Calculated properties

## CaTiO3 (space group Amm2)
PBE results
remark: without LO-TO splitting
highest-frequency Γ mode without LO–TO splitting: 623 1/cm

## cubic Na4Zn4AsP3 (space group P-43m, cubic)
PBE results
remark: without LO-TO splitting
highest-frequency Γ mode without LO–TO splitting: 297 1/cm

## tetragonal Ge (space group P43212, tetragonal), +2.4% uniaxial strain along [110]
PBE results
remark: without LO-TO splitting
highest-frequency Γ mode without LO–TO splitting: 266 1/cm
experiment: unstrained Ge (diamond type, Fd-3m): highest zone-centre phonon = 301 cm⁻¹ (Raman scattering)

## trigonal RhCo (space group P-3m1, trigonal)
PET-OMat-S (machine-learned potential) results
remark: without LO-TO splitting
highest-frequency Γ mode without LO–TO splitting: 257 1/cm

## hexagonal Sc2CrN2O2 (space group P-6m2, hexagonal)
MACE-MPA-0 (machine-learned potential) results
remark: without LO-TO splitting
highest-frequency Γ mode without LO–TO splitting: 569 1/cm

## orthorhombic Cd4STe3 (space group Pmm2, orthorhombic)
PBEsol results
remark: without LO-TO splitting
highest-frequency Γ mode without LO–TO splitting: 256 1/cm

## tetragonal Mg2ZnAs2 (space group I4/mmm, tetragonal)
PET-OMat-S (machine-learned potential) results
remark: without LO-TO splitting
highest-frequency Γ mode without LO–TO splitting: 315 1/cm

## cubic Al4SbP3 (space group P-43m, cubic), +1% uniaxial strain along [001]
GFN1-xTB (tight binding) results
remark: without LO-TO splitting
highest-frequency Γ mode without LO–TO splitting: 382 1/cm

## NbP (space group P-6m2), +0.5% biaxial strain in the (0001) plane
PET-OMAD-S (machine-learned potential) results
remark: without LO-TO splitting
highest-frequency Γ mode without LO–TO splitting: 362 1/cm
experiment: unstrained NbP (I41md): highest zone-centre phonon = 391 cm⁻¹ (single crystal, Raman at room temperature)

## tetragonal BaCoPtAs2 (space group I-4m2, tetragonal)
MACE-MPA-0 (machine-learned potential) results
remark: not the ground state; without LO-TO splitting
highest-frequency Γ mode without LO–TO splitting: 189 1/cm

## graphite (C) (space group P63/mmc), -0.5% biaxial strain in the (0001) plane
r²SCAN+rVV10 results
remark: without LO-TO splitting
highest-frequency Γ mode without LO–TO splitting: 1633 1/cm
experiment: unstrained C (hexagonal graphite, P63/mmc): highest zone-centre phonon = 1588 cm⁻¹ (infrared spectroscopy)

## tetragonal NaMgAs (space group P4/nmm, tetragonal), -2.25% biaxial strain in the (001) plane, other dimensions held
PBEsol results
remark: without LO-TO splitting
highest-frequency Γ mode without LO–TO splitting: 321 1/cm

## monoclinic YLuCl6 (space group C2, monoclinic), +1% uniaxial strain along [100]
rev-vdW-DF2 results
remark: without LO-TO splitting
highest-frequency Γ mode without LO–TO splitting: 266 1/cm

## Ge5C3 (space group P-43m), +2% uniaxial strain along [001]
PBEsol results
remark: without LO-TO splitting
highest-frequency Γ mode without LO–TO splitting: 597 1/cm

## orthorhombic Ga4NAs2Sb (space group Pmm2, orthorhombic)
PBEsol results
remark: without LO-TO splitting
highest-frequency Γ mode without LO–TO splitting: 541 1/cm

## beta-cristobalite SiO2 (space group Fd-3m, cubic)
PBEsol results
remark: without LO-TO splitting
highest-frequency Γ mode without LO–TO splitting: 1190 1/cm
experiment: SiO2 (P42/mnm): highest zone-centre phonon = 966.2 cm⁻¹ (Raman)

## α-GeTe
AM05 results
remark: without LO-TO splitting
highest-frequency Γ mode without LO–TO splitting: 128 1/cm
experiment: highest zone-centre phonon = 127 cm⁻¹ (rhombohedral ferroelectric, Raman scattering)

## GeTaCSn (space group Pmm2)
PET-OMat-S (machine-learned potential) results
remark: doubtful: it relaxed to a cell whose proportions differ from the given one's by over 8%; without LO-TO splitting
highest-frequency Γ mode without LO–TO splitting: 622 1/cm

## orthorhombic GeSi2O6 (space group C222, orthorhombic)
PBE results
remark: without LO-TO splitting
highest-frequency Γ mode without LO–TO splitting: 1138 1/cm

## B2 IrAl (space group Pm-3m, cubic), -3% uniaxial strain along [111]
LDA results
remark: without LO-TO splitting
highest-frequency Γ mode without LO–TO splitting: 351 1/cm

## hexagonal NbC (space group P-6m2, hexagonal)
PBE results
remark: without LO-TO splitting
highest-frequency Γ mode without LO–TO splitting: 485 1/cm
experiment: NbC (Fm-3m): zone-centre TO phonon = 17 THz, or 567 cm⁻¹ (zone-centre optical mode, TO and LO not distinguished)

## hcp Y (space group P63/mmc), +1.5% uniaxial strain along [11-20]
BLYP results
remark: without LO-TO splitting
highest-frequency Γ mode without LO–TO splitting: 138 1/cm

## tetragonal Hg3SSe2 (space group I-4m2, tetragonal), on the lattice of Cd3SSe2
SevenNet-0 (machine-learned potential) results
remark: without LO-TO splitting
highest-frequency Γ mode without LO–TO splitting: 221 1/cm

## monoclinic YAlSi2O7 (space group C2, monoclinic)
PBE results
remark: without LO-TO splitting
highest-frequency Γ mode without LO–TO splitting: 960 1/cm

## tetragonal In4NPAs2 (space group P-42m, tetragonal)
PET-OMat-S (machine-learned potential) results
remark: without LO-TO splitting
highest-frequency Γ mode without LO–TO splitting: 394 1/cm

## hexagonal diamond Si (space group P63/mmc), -2.25% biaxial strain in the (0001) plane, other dimensions held
modified Tersoff (force field) results
remark: without LO-TO splitting
highest-frequency Γ mode without LO–TO splitting: 650 1/cm
experiment: unstrained Si (4-layer polytype, P63/mmc): highest zone-centre phonon = 516 cm⁻¹ (powder, Raman at room temperature)

## 4H-SiC (space group P63mc, hexagonal), -2.4% uniaxial strain along [0001], other dimensions held
PET-OMat-S (machine-learned potential) results
remark: without LO-TO splitting
highest-frequency Γ mode without LO–TO splitting: 942 1/cm
experiment: unstrained SiC (3-layer polytype, F-43m): highest zone-centre phonon = 795 cm⁻¹ (Raman)

## monoclinic ScVMo2 (space group P2/m, monoclinic), +3% biaxial strain in the (010) plane, other dimensions held
PBEsol results
remark: without LO-TO splitting
highest-frequency Γ mode without LO–TO splitting: 273 1/cm

## hexagonal Zn3SeTe2 (space group P63mc, hexagonal)
SevenNet-l3i5 (machine-learned potential) results
remark: without LO-TO splitting
highest-frequency Γ mode without LO–TO splitting: 195 1/cm

## rhombohedral GaLaO3, +2.4% biaxial strain in the (0001) plane
PBE results
remark: without LO-TO splitting
highest-frequency Γ mode without LO–TO splitting: 616 1/cm

## WTe2, 2D sheet
r2SCAN results
remark: without LO-TO splitting
highest-frequency Γ mode without LO–TO splitting: 245 1/cm

## cubic LiPdGa2 (space group Fm-3m, cubic), at 10 GPa
PBEsol results
remark: without LO-TO splitting
highest-frequency Γ mode without LO–TO splitting: 406 1/cm